Computed values

PBE gives the (10-10) surface of GaNbC2 (P63mc) (11.9 Å film) (remark: doubtful: the gap is so narrow that the bands may be crossed or inverted) a computed electronic band gap of 0.07 eV.

HSE06@PBE predicts that monoclinic Ga2O3 has a computed electronic band gap of 3.99 eV. As measured, it has a band gap of 4.9 eV (monoclinic).

r2SCAN predicts that the (110) surface of monoclinic CoGe (C2/m) (10.7-Å-thick slab) has a computed electronic band gap of 0.00 eV. In the lab, bulk CoGe (P213) shows a band gap of 0 eV (metallic, no gap).

PBEsol+SOC predicts that Pd2Au3Ag (C2/m) has a computed electronic band gap of 0.00 eV.

HSE06 predicts that KNaTe (F-43m) has a computed electronic band gap of 2.89 eV.

PBE predicts that Y2ClF (R3m) has a computed electronic band gap of 0.00 eV.

r2SCAN gives the (11-20) surface of Hg2ZnS2Se (P3m1) (8.3-Å-thick slab) a computed electronic band gap of 1.31 eV.

PBE gives the (010) surface of AuAg (Pmmn) (6.1 Å film) a computed electronic band gap of 0.00 eV.